{"compound": "La3As2S", "space_group": "#71", "method": "DFT (LDA)", "remark": "doubtful: it includes the strain energy of another functional's geometry", "E_form [eV/atom]": -1.81}
{"compound": "Al5P2AsSb2", "space_group": "#160", "method": "DFT (r2SCAN)", "hole effective mass mh* harmonically averaged over directions [m0]": 0.296}
{"compound": "TlCa2IO6", "space_group": "#146", "method": "hybrid DFT (HSE06)", "E_form [eV/atom]": -1.55}
{"compound": "Zn2HgMgTe4", "space_group": "#156", "method": "PBEsol+D3(BJ)", "conduction-band effective mass [m0]": 0.05}
{"compound": "Cu2V3", "space_group": "#139", "system": "external pressure of 4 GPa", "method": "MACE-MPA-0 (machine-learned potential)", "frequency of the lowest Γ-point optical mode (negative values denote imaginary frequencies) [1/cm]": 122.6}
{"compound": "NiRhLaP2", "space_group": "#119", "method": "DFT (r2SCAN)", "volume [Å³ per atom]": 16.2}
{"compound": "GaAl2Sc3N6", "space_group": "#156", "method": "OFR2", "E_form [eV/atom]": -1.48}
{"compound": "Sb2Se2Te", "space_group": "#160", "system": "uniaxial [1-100] strain of +1.2%", "method": "rVV10", "frequency of the lowest Γ-point optical mode (negative values denote imaginary frequencies) [1/cm]": 42.87}
{"compound": "Mo5HfGe2", "space_group": "#115", "method": "DFT (r2SCAN)", "density [g/cm^3]": 10.67, "⟨dNN⟩ [Å]": 2.559, "unit cell dimension a [Å]": 4.996, "cell length c [Å]": 5.009, "average Hf-site bond length (14 nearest neighbors) [Å]": 2.912}
{"compound": "GaAuZr", "space_group": "#186", "method": "PET-OMat-S (machine-learned potential)", "θD from the mean sound velocity [K]": 291.7}
{"compound": "RbCdSbBr3Cl3", "space_group": "P1", "method": "r²SCAN+SOC", "conduction-band effective mass [m0]": 1.28}
{"compound": "PbGeSi4", "space_group": "#8", "method": "DFT (r2SCAN)", "remark": "without LO-TO splitting", "highest-frequency Γ mode without LO–TO splitting [1/cm]": 500}
{"compound": "TaWSe2Te2", "space_group": "P3m1", "system": "-1% biaxial strain in the (0001) plane", "method": "DFT (LDA)", "near-Fermi-level density of states (DOS, window half-width ≈ 0.2 eV) [states/eV per atom]": 0.525}
{"compound": "Zn3Cd3S2Se4", "space_group": "#156", "method": "DFT (r2SCAN)", "hole effective mass mh* harmonically averaged over directions [m0]": 0.368}
{"compound": "CdPb4STe4", "space_group": "#160", "method": "DFT (LDA)", "computed energy band gap [eV]": 0.31}
{"compound": "LuCaNaH6", "space_group": "#174", "system": "(0001) biaxial strain, ε = -1.5%", "method": "DFT-PBEsol", "frequency of the lowest Γ-point optical mode (negative values denote imaginary frequencies) [1/cm]": 52.44, "⟨ε∞⟩": 4.818, "directionally averaged long-wavelength refractive index": 2.195, "extraordinary minus ordinary refractive index": 0.027}
{"compound": "ScRhNiIn", "space_group": "Imm2", "method": "DFT (r2SCAN)", "remark": "doubtful: a reported test of magnetic order or of stability may not show what is said of it", "unit cell dimension a [Å]": 4.534, "lattice constant b [Å]": 4.537, "cell length c [Å]": 6.162}
{"compound": "GeSe", "space_group": "P-1", "method": "rVV10", "unit cell dimension a [Å]": 4.318, "lattice constant b [Å]": 5.178, "cell length c [Å]": 6.225, "density [g/cm^3]": 4.411, "⟨dNN⟩ [Å]": 2.441, "mean Ge–neighbor distance (4 nearest neighbors) [Å]": 2.517, "experiment": "GeSe (orthorhombic, Pnma): density = 5.52 g/cm³"}
{"compound": "Sn2NiBaGe", "space_group": "#107", "method": "r²SCAN+rVV10", "E_form [eV/atom]": -0.52}
{"compound": "Ge5S4Se", "space_group": "I4/mmm", "method": "r²SCAN+SOC", "remark": "doubtful: it includes the strain energy of another functional's geometry", "E_form [eV/atom]": -0.15}
{"compound": "Ga2S2Te", "space_group": "Cc", "method": "r²SCAN+SOC", "hole effective mass mh* harmonically averaged over directions [m0]": 0.635}
{"compound": "V2B3", "space_group": "Cmcm", "system": "+3% uniaxial strain along [100]", "method": "PET-OMat-S (machine-learned potential)", "volume [Å³ per atom]": 8.5, "experiment": "unstrained V2B3 (Cmcm): volume = 8.41 Å³/atom (diffraction)"}
{"compound": "NiCoBaP2", "space_group": "#119", "method": "DFT-PBEsol", "magnetic moment per atom [Bohr magnetons per atom]": 0.09}
{"compound": "PbGe2Si5", "space_group": "#25", "method": "MVS", "hole effective mass mh* harmonically averaged over directions [m0]": 0.172}